Computed values

According to GGA-PBEsol, the (110) surface of half-Heusler ScNiSb (space group F-43m) (19.2 Å film) has a CBM depth below vacuum of 3.8 eV.
At the BLYP level, the (100) facet of ScLi (space group P4/nmm, no. 129) (6.4 Å thin film) shows a workfunction of 2.0 eV.
At the GGA-PBEsol level, the (001) surface of ZrGe2 (space group Cmcm) (9.4 Å film) shows a specific surface energy of 1.4 J m-2.
According to AM05, Zn-site Li (Li_Zn) in AlZnScO₄ (space group R3m, no. 160) (biaxially strained by -3% in the ordered crystal's own (0001) plane, 1 out of 4) (remark: doubtful) has a total spin moment per cell of 0.000 μ_B and a highest spin moment of any atom of 0.000 μ_B.
At the GGA-PBE level, Au substituting for Co in fluorite-type CoSi2 (space group Fm-3m) (1 in 8) (remark: doubtful: it includes the strain energy of another functional's geometry) shows an energy of substitution of 2.0 eV.
At the LDA level, TiHfSi₂O₈ (space group P1, no. 1) shows a theoretical E_gap of 4.1 eV.
At the r2SCAN+rVV10 level, BiSbTe₃ (space group R3m, no. 160) shows a theoretical E_gap of 0.2 eV.
At the LDA level, an ultrathin sheet of HgMgI₄ (space group P2₁/m, no. 11) (1-layer-thick film) shows an IP of 6.1 eV.
At the r²SCAN level, Ga₄Ti₂Y (space group I4/mmm, no. 139) shows a density of states within about 0.4 eV of the Fermi energy of 0.724 states/eV per atom.
According to r²SCAN, the (112̄0) facet of MnFeSSe (space group R3m, no. 160) (5.2 Å thin film) has a density of states within about 0.2 eV of the Fermi energy of 0.290 states/eV per atom, a spin polarization near the Fermi level of 41.75 % and a highest spin moment of any atom of 3.747 μ_B.
According to vdW-DF-cx, an ultrathin sheet of Ge₂TeSe (space group Pmc2₁, no. 26) (2-layer stack) (remark: doubtful: the cells may differ in a second way, such as a distortion that only some of them made, so their differences needn't come from the stated change) has a conduction-band effective mass of 0.16 mₑ.
According to CHGNet 0.3.0 (machine-learned potential), MnNa₂Cl₄ (space group Pbam, no. 55) has a volume of 23 A^3/atom. When it is measured, the volume is 22.66 Å³/atom (diffraction).
At the GGA-PBEsol level, a neutral Zn vacancy (next to 3 Se and 1 Te) in Hg3Zn2SeTe4 (space group Cm) (30-atom cell) shows a theoretical electronic gap between occupied and empty levels of 0.000 eV.
At the HSE06@PBE level, a sheet of MgHgBr4 shows an IP of 7.8 eV.
According to MACE-MPA-0 (machine-learned potential), Cd₃SSeTe (space group Imm2, no. 44) has a Voigt–Reuss–Hill shear modulus of 13.75 GPa, a VRH-averaged elastic modulus E of 37.08 GPa, a Poisson's ratio (Hill) of 0.348, a longitudinal wave speed c_L in a polycrystal of 3.380 km/s, a shear sound speed (polycrystalline) of 1.630 km/s and a Debye temperature from elastic constants of 174.0 K.
At the GGA-PBEsol level, neutral Sn on the Ti site (Sn_Ti) in Heusler SnCo₂Ti (space group Fm3̄m, no. 225) (32-site supercell, all Δμ = 0 relative to the elemental phases) shows a formation energy E_f of 2.3 eV.